Simulation summary

* hexagonal MnPtGa in P6₃/mmc, No. 194: DFT (PBE) cell length a 4.351 Å, unit cell dimension c 5.528 Å, ρ 11.72 g/cm3, average nearest-neighbor distance ⟨dNN⟩ 2.596 Å [observed: a = 4.328, c = 5.576 Å (diffraction)]
* W2SO9 in Cmmm: DFT (PBE) cell length a 7.288 Å, cell parameter along the b axis 11.71 Å, unit cell dimension c 3.769 Å, ρ 5.613 g/cm3, average nearest-neighbor distance ⟨dNN⟩ 1.779 Å